Compound	Space group	System	Theory	Remark	Result	observed
Ga1 In4 N6 Sc1	P3, trigonal	on the lattice of In4GaAlN6	DFT (r2SCAN)	-	directional harmonic mean hole mass ⟨1/m_h*⟩⁻¹ 0.498 mₑ	-
Heusler MnCo2Si	-	+2% biaxial strain in the (111) plane	DFT (LDA)	-	largest on-site spin moment 2.870 Bohr magnetons; strain energy 13.34 meV atom⁻¹; mean in-plane stress σ_∥ (positive = tensile) 9.942 GPa	unstrained MnCo2Si (L21, Fm-3m): ordered moment = 3.6 μB (for Mn)
S4 Sc1	P4/mcc, tetragonal	-	hybrid DFT (HSE06)	doubtful	average DOS within approximately ±0.2 eV of the Fermi level 0.172 states/eV per atom	-
Cu1 Ni1 Pd2 Sn4	C2/m, monoclinic	-	PET-MAD-S 1.6 (machine-learned potential)	-	volume 19 A^3/atom	-
Pd3 Pt1 Y2	R-3m, rhombohedral	-	MACE-MPA-0 (machine-learned potential)	-	lowest zone-centre optic mode frequency (negative when imaginary) 29.34 cm⁻¹	-
Co1 Ni3	P6_3/mmc, hexagonal	-1.2% biaxial strain in the (0001) plane	hybrid DFT (HSE06)	-	average DOS within approximately ±0.2 eV of the Fermi level 0.385 states/eV per atom; spin polarization ratio near the Fermi energy -51.20 %; largest on-site spin moment 2.303 Bohr magnetons	unstrained Co1 Ni3 (alloy, Fm-3m): ordered moment = 1.9 μB (for Co, neutron diffuse scattering)
S1 Te6 Zn7	I-4m2, tetragonal	-	PET-OMat-S (machine-learned potential)	-	E_form -0.5 eV per atom	-
Co4 Nb1 Pt1	F-43m, cubic	-1.5% biaxial strain in the (001) plane	DFT (r2SCAN)	-	average DOS within approximately ±0.2 eV of the Fermi level 1.041 states/eV per atom; spin polarization ratio near the Fermi energy -64.29 %; largest on-site spin moment 1.868 Bohr magnetons	-